Calculated properties

Al2GeTe (space group I-42d, tetragonal) (under an applied pressure of 4 GPa) was studied in evGW0@PBEsol, where its calculated minimum direct band gap equals 1.477 eV.
Within TPSS, ScSbS (space group P4/nmm, tetragonal) (under uniaxial strain of +4.5% in the [001] direction, other dimensions fixed) is found to have a DOS within ~0.2 eV of E_F of 0.134 states/eV per atom.
SrIrNi (space group Imma, orthorhombic) (-0.8% strain applied along the [100] axis) was studied in PET-OMat-S (machine-learned potential), where its strain energy per atom equals 0.640 meV per atom and its tension-positive uniaxial stress equals -1.408 GPa.
CO2 (space group Pbcn) was studied in GW (G0W0@HSE06), where its calculated minimum direct band gap equals 11.00 eV.
Within DFT (r2SCAN), HfSiO4 (space group Cmmm) (-2.4% biaxial strain in the (010) plane) (remark: doubtful: two programs disagree under PBEsol) is found to have a strain energy per atom of 32.59 meV per atom.
Within MS0, Co5Ga3 (space group Cmmm, orthorhombic) is found to have a magnetization M of 0.8 Bohr magnetons per atom.
Ni9GeSb2 (space group P4/mmm, tetragonal) (-3% strain applied along the [001] axis) was studied in DFT (r2SCAN), where its DOS within ~0.4 eV of E_F equals 0.673 states/eV per atom, its strain energy per atom equals 5.952 meV per atom and its tension-positive uniaxial stress equals -5.010 GPa.
VSn4 (space group I-42m, tetragonal) (+2% strain applied along the [100] axis) was studied in DFT-LDA, where its DOS within ~0.4 eV of E_F equals 0.660 states/eV per atom and its highest spin magnetic moment among all atomic sites equals 1.193 Bohr magnetons.
Within MACE-MPA-0 (machine-learned potential), PbMg2O3 (space group Immm, orthorhombic) is found to have a modulus of rigidity (Hill average) of 53.77 GPa, a polycrystalline Young's modulus (Hill) of 139.2 GPa, a Poisson's ratio (Voigt–Reuss–Hill average) of 0.294, an isotropic aggregate V_P of 5.319 km/s, a polycrystalline transverse sound velocity of 2.873 km/s and a Debye temperature from elastic constants of 407.0 K.
La4PSbAs2 (space group Cmmm, orthorhombic) (-1.5% equibiaxial strain in (001)) was studied in DFT (r2SCAN), where its DOS within ~0.2 eV of E_F equals 0.058 states/eV per atom, its strain energy per atom equals 5.879 meV per atom and its mean in-plane stress σ_∥ (positive = tensile) equals -2.055 GPa.
Within CHGNet 0.3.0 (machine-learned potential), H8Ni3P2O12 (space group P21/c) (remark: without LO-TO splitting) is found to have a highest optical phonon frequency at Γ of 3035 1/cm.
Within DFT-LDA, Mg5NiIn (space group P4/mmm) (+0.75% biaxial strain in the (001) plane) is found to have a DOS within ~0.2 eV of E_F of 0.401 states/eV per atom.
Within HSEsol, BS (boron monosulfide) (space group Fmm2, orthorhombic) (using the BSe cell parameters) is found to have a calculated energy gap of 2.5 eV. In the lab, unstrained BS (rhombohedral layered r-BS, R-3m) shows a band gap of 3.1 eV (powder, 300 K, UV-visible absorption spectroscopy).
Within DFT (PBEsol), AgCd2GaS4 (space group Pmn21) (-4.5% biaxial strain in the (001) plane, other dimensions held) is found to have a m_e* of 0.14 m_e.
Ca4Mg2As2BiSb (space group Cm, monoclinic) was studied in DFT (PBEsol), where its directionally averaged hole effective mass (harmonic mean) equals 0.428 m_e.
Pt5NiGe3 (space group Amm2, orthorhombic) (under an applied pressure of 12 GPa) was studied in DFT (PBEsol), where its DOS within ~0.2 eV of E_F equals 0.249 states/eV per atom.
Within DFT (PBEsol), MnTaNb (space group P3m1, trigonal) is found to have a stiffness matrix element C13 of 168.4 GPa, a stiffness matrix element C33 of 275.4 GPa, a stiffness matrix element C44 of 97.61 GPa, a Poisson's ratio (Voigt–Reuss–Hill average) of 0.340, an isotropic aggregate V_P of 5.155 km/s and a polycrystalline transverse sound velocity of 2.535 km/s.
Ag6Ge2O7 (space group P2_1, monoclinic) (-2% strain applied along the [001] axis) was studied in DFT (r2SCAN), where its strain energy per atom equals 0.501 meV per atom and its tension-positive uniaxial stress equals -0.566 GPa.
Within TASK, Hf4N2O5 (space group I4cm, tetragonal) is found to have a calculated minimum direct band gap of 4.049 eV.
Ac2O3 (actinium oxide) (space group P-3m1, trigonal) (-1% equibiaxial strain in (0001)) was studied in hybrid DFT (HSE06), where its calculated minimum direct band gap equals 5.323 eV, its strain energy per atom equals 2.640 meV per atom and its mean in-plane stress σ_∥ (positive = tensile) equals -2.243 GPa.
In5PAs4 (space group Imm2, orthorhombic) (+1.5% equibiaxial strain in (100)) was studied in DFT (r2SCAN), where its longest P bond length in the first coordination shell equals 2.594 angstrom and its strain component in the direction normal to (100) equals -0.956 %.
Within DFT (r2SCAN), Cs2Rb2AgAuP2 (space group C2, monoclinic) (shear strain of +2.4% between the [010] and [100] directions) is found to have a m_e* of 0.47 m_e.
YPo (space group R-3m, rhombohedral) was studied in AM05+U, where its DOS within ~0.4 eV of E_F equals 0.669 states/eV per atom.
TiIrCu4 (space group F-43m, cubic) was studied in mBEEF, where its DOS within ~0.2 eV of E_F equals 0.783 states/eV per atom.